First-principles data

Formula; Symmetry; System; Functional; Remark; Result; experiment
Ge₂SbGaTe₅; P3m1; biaxially strained by +2.4% in the (0001) plane; r²SCAN; doubtful; average DOS within approximately ±0.2 eV of the Fermi level 0.162 states/eV per atom; -
SnCdSb₂; P3m1; +3% strain along [0001], no Poisson relaxation; PBE+rVV10L; -; "average DOS within approximately ±0.2 eV of the Fermi level 0.312 states/eV per atom; strain energy 5.671 meV/atom; stress along the uniaxial loading direction (positive for tension) 1.763 GPa"; -
Al₂SbCl; R-3m; in the In₂SbCl lattice; PBEsol; -; "average DOS within approximately ±0.2 eV of the Fermi level 0.431 states/eV per atom; mean Fermi velocity ⟨v_F⟩ 5.015 10⁵ m/s"; -
ZnHgMgSe₃; P3m1; -; PBE; doubtful; average DOS within approximately ±0.2 eV of the Fermi level 0.248 states/eV per atom; -
WZrSi₄; F222; -; SCAN; -; average DOS within approximately ±0.2 eV of the Fermi level 0.259 states/eV per atom; -
NbHfSi₂; Pmc2₁; -; PBEsol; -; average DOS within approximately ±0.2 eV of the Fermi level 0.472 states/eV per atom; -
NbTiN₂; P-6m2; ε_[0001] = +2%, uniaxial; optB88-vdW; -; "average DOS within approximately ±0.2 eV of the Fermi level 0.460 states/eV per atom; mean Fermi velocity ⟨v_F⟩ 3.447 10⁵ m/s; strain energy 7.073 meV/atom; stress along the uniaxial loading direction (positive for tension) 11.23 GPa"; -
CsCl-type RuSc; -; -; rSCAN; -; "average DOS within approximately ±0.2 eV of the Fermi level 0.782 states/eV per atom; mean Fermi velocity ⟨v_F⟩ 5.943 10⁵ m/s"; -
rock-salt TiN; Fm-3m; +1.5% uniaxial strain along [110]; PBE; -; "average DOS within approximately ±0.2 eV of the Fermi level 0.431 states/eV per atom; mean Fermi velocity ⟨v_F⟩ 6.911 10⁵ m/s; strain energy 2.709 meV/atom; stress along the uniaxial loading direction (positive for tension) 6.443 GPa"; -
Rh₄SiAs; R-3m; -; LDA; -; average DOS within approximately ±0.2 eV of the Fermi level 0.521 states/eV per atom; -
GaCuSi; F-43m; -; PW91; -; "average DOS within approximately ±0.2 eV of the Fermi level 0.276 states/eV per atom; mean Fermi velocity ⟨v_F⟩ 9.058 10⁵ m/s"; -
ReWO₆; P4/mmm; -; AM05; -; average DOS within approximately ±0.2 eV of the Fermi level 0.162 states/eV per atom; -
W₂CGe; P6₃/mmc; -; r²SCAN; -; average DOS within approximately ±0.2 eV of the Fermi level 0.441 states/eV per atom; -
CuGaO2; R3m; -; LDA; -; "average DOS within approximately ±0.2 eV of the Fermi level 0.348 states/eV per atom; mean Fermi velocity ⟨v_F⟩ 1.835 10⁵ m/s"; -
ZnCoO₂; P3m1; -; PW91; "not the ground state; doubtful: the average over energy may be far from the value at the Fermi level itself, and can even change the other way"; average DOS within approximately ±0.2 eV of the Fermi level 0.406 states/eV per atom; -
PbCrSTe; R3m; -; r²SCAN; not the ground state; "average DOS within approximately ±0.2 eV of the Fermi level 0.347 states/eV per atom; mean Fermi velocity ⟨v_F⟩ 5.269 10⁵ m/s; spin polarisation near the Fermi level 31.22 %; maximum spin magnetic moment on a single atom 3.148 Bohr magnetons"; -
TaSnTiS₆; P3m1; biaxially strained by +1% in the (0001) plane; LDA; -; average DOS within approximately ±0.2 eV of the Fermi level 0.300 states/eV per atom; -
Cd₇Si; P4/mmm; +1% strain along [001], no Poisson relaxation; PW91; -; average DOS within approximately ±0.2 eV of the Fermi level 0.349 states/eV per atom; -
VSnS4; -; sheet; WC; -; "average DOS within approximately ±0.2 eV of the Fermi level 0.434 states/eV per atom; spin polarisation near the Fermi level 54.15 %; maximum spin magnetic moment on a single atom 0.683 Bohr magnetons"; -
TiNbCSi; R3m; -; LAK; -; "average DOS within approximately ±0.2 eV of the Fermi level 0.564 states/eV per atom; mean Fermi velocity ⟨v_F⟩ 4.464 10⁵ m/s"; -
SnSi₂Ge₃; P3m1; -; SCAN; -; average DOS within approximately ±0.2 eV of the Fermi level 0.024 states/eV per atom; -
SbGaB₂N₄; Amm2; -; LDA; -; average DOS within approximately ±0.2 eV of the Fermi level 0.113 states/eV per atom; -
ordered MoGe₀.₅Si₁.₅; Amm2; ε_[100] = +1.6%, uniaxial; r²SCAN; -; "average DOS within approximately ±0.2 eV of the Fermi level 0.073 states/eV per atom; strain energy 4.484 meV/atom; stress along the uniaxial loading direction (positive for tension) 6.474 GPa"; -
SbVO₄; I-4m2; -; PBE; not the ground state; "average DOS within approximately ±0.2 eV of the Fermi level 0.309 states/eV per atom; spin polarisation near the Fermi level 68.93 %; maximum spin magnetic moment on a single atom 1.921 Bohr magnetons"; -
ordered Mg₀.₅Zn₀.₅La₃; P4/mmm; -; PBE; -; average DOS within approximately ±0.2 eV of the Fermi level 1.167 states/eV per atom; -
Hf₂CS MAX phase; -; -; LDA; -; average DOS within approximately ±0.2 eV of the Fermi level 0.156 states/eV per atom; -
WSiC2; I-42d; -2% biaxial strain in the (001) plane; r²SCAN; -; average DOS within approximately ±0.2 eV of the Fermi level 0.592 states/eV per atom; -
CdNiPt₂; C2/m; biaxially strained by +0.5% in the (010) plane; PBE; -; "average DOS within approximately ±0.2 eV of the Fermi level 1.082 states/eV per atom; mean Fermi velocity ⟨v_F⟩ 3.032 10⁵ m/s; strain energy 0.702 meV/atom; average in-plane stress (tensile positive) 1.347 GPa"; -
CdSbSnBr; Pmmn; -; PBEsol; -; average DOS within approximately ±0.2 eV of the Fermi level 0.273 states/eV per atom; -
cubic TiC; -; -; LDA; -; "average DOS within approximately ±0.2 eV of the Fermi level 0.149 states/eV per atom; shear modulus (VRH average) 199.7 GPa; Hill-averaged Young's modulus 485.4 GPa; second-order elastic constant C11 593.7 GPa; second-order elastic constant C12 129.3 GPa; second-order elastic constant C44 180.6 GPa"; shear modulus = 192.9 GPa (isotropic average), Young's modulus = 450 GPa (fcc), C11 = 500 GPa, C12 = 113 GPa, C44 = 175 GPa (cubic, single crystal, 298 K)
WMoTe4; -; sheet; r²SCAN; -; average DOS within approximately ±0.2 eV of the Fermi level 0.136 states/eV per atom; -
Sr; Im-3m; -; r²SCAN; -; "average DOS within approximately ±0.2 eV of the Fermi level 1.438 states/eV per atom; mean Fermi velocity ⟨v_F⟩ 2.934 10⁵ m/s; second-order elastic constant C11 10.39 GPa; second-order elastic constant C12 10.11 GPa; second-order elastic constant C44 10.55 GPa"; -